TaNbV2O10 [Pm, no. 6], sheared by +3.38% between the [010] and [100] axes
functional: PBE
harmonic mean of the directional hole effective masses: 2.714 mₑ
elastic strain energy: 2.053 meV/atom
shear stress τ: 1.429 GPa

orthorhombic MgSiN2 [Pna21], -2% uniaxial strain along [100]
functional: PBE
theoretical bandgap: 4.09 eV
experiment: unstrained MgSiN2 (wurtzite-type superstructure, orthorhombic, Pna21): band gap = 5.6 eV (powder, X-ray absorption and emission spectroscopy)

D022 MoAl3, uniaxial strain ∥ [110]: +1.6%
functional: PBEsol
unit cell dimension a: 3.806 Å
unit cell dimension c: 8.273 Å
density: 4.903 g/cm^3
average nearest-neighbor distance ⟨dNN⟩: 2.670 Å
shortest Mo–neighbor distance in the first coordination shell: 2.670 Å
longest Mo–X distance (X = first-shell neighbor): 2.810 Å

CdI2-type MgI2 [P-3m1], +1.6% biaxial strain in the (0001) plane
functional: r²SCAN+D3(BJ)
V/N: 35.2 Å3/atom
experiment: unstrained MgI2 (P-3m1): volume = 34.18 Å³/atom (150 K, diffraction)

TiCu [R-3m, no. 166]
functional: PBEsol
DOS within ~0.2 eV of EF: 1.100 states/eV per atom
elastic tensor component C11: 159.1 GPa
elastic tensor component C12: 112.6 GPa
elastic tensor component C13: 87.74 GPa
elastic tensor component C33: 259.3 GPa
elastic tensor component C44: 38.85 GPa

Ba2ZrPbO6 [P4/mmm, no. 123], uniaxial strain ∥ [001]: +3%
functional: GW (G0W0 from PBE)
theoretical Eg (direct): 0.877 eV

ordered Hf0.5Zr0.5O2 [P2_1, no. 4], biaxial ε∥ = +1.2%, (010) plane
functional: SevenNet-l3i5 (machine-learned potential)
V/N: 12.1 Å3/atom

BiInNi2O6 [R3]
functional: PBEsol
theoretical bandgap: 0.00 eV

NbFe6Ge6 [P6/mmm, no. 191], AFM stacking of FM (0001) layers
functional: revPBE
V/N: 13.9 Å3/atom
experiment: NbFe6Ge6 (P6/mmm): volume = 13.40 Å³/atom (diffraction)

Fe2Co3MnNi2 [Pmmm, no. 47]
functional: rVV10
remark: doubtful: it includes the strain energy of another functional's geometry
heat of formation: 0.04 eV atom⁻¹

PdCu5Sn2 [Pm]
functional: r²SCAN
heat of formation: -0.08 eV atom⁻¹

KTlTeCl6 [P42/mmc], at 3 GPa
functional: PBEsol
theoretical Eg (direct): 2.227 eV

In2O3 [P3_121, no. 152], biaxial ε∥ = +0.5%, (11-20) plane
functional: r²SCAN
elastic strain energy: 0.389 meV/atom
mean in-plane stress σ∥ (positive = tensile): 1.290 GPa

CuBiSbCl [P3m1, no. 156]
functional: PBE+D3(BJ)
me*: 0.30 mₑ

ordered NiGe0.25Si0.75 [R3, no. 146]
functional: PET-OMat-S (machine-learned potential)
lowest zone-center optical phonon frequency (negative if imaginary): 105.1 1/cm

GaAs [P63/mmc]
functional: PET-OMat-S (machine-learned potential)
V/N: 19.7 Å3/atom
experiment: GaAs (F-43m): volume = 22.59 Å³/atom (diffraction)